Calculated properties

## MnGe(BO3)2 in R-3
r2SCAN+U results
remark: without LO-TO splitting
ω_max(Γ): 1245 1/cm

## D019 Co3Pt in P63/mmc
DFT-r2SCAN results
remark: without LO-TO splitting
ω_max(Γ): 264 1/cm

## LaNiB3O7 in Cmme
r2SCAN+U results
remark: without LO-TO splitting
ω_max(Γ): 1170 1/cm

## CsCl-type barium telluride
r2SCAN+rVV10 results
remark: without LO-TO splitting
ω_max(Γ): 75 1/cm

## CeTi2O6 in C2/c
DFT-r2SCAN results
remark: without LO-TO splitting
ω_max(Γ): 714 1/cm

## Nb12O29 in C2/m
DFT-r2SCAN results
remark: has imaginary modes; without LO-TO splitting
ω_max(Γ): 956 1/cm
experimental value: highest zone-centre phonon 985 cm⁻¹ (powder, 295 K, Raman)

## BaC2 (barium acetylide) in C2/c
DFT-r2SCAN results
remark: without LO-TO splitting
ω_max(Γ): 1897 1/cm
experimental value: BaC2 (I4/mmm): highest zone-centre phonon 1833 cm⁻¹ (Raman)

## Ca3SeO6 in R-3
DFT-r2SCAN results
remark: without LO-TO splitting
ω_max(Γ): 701 1/cm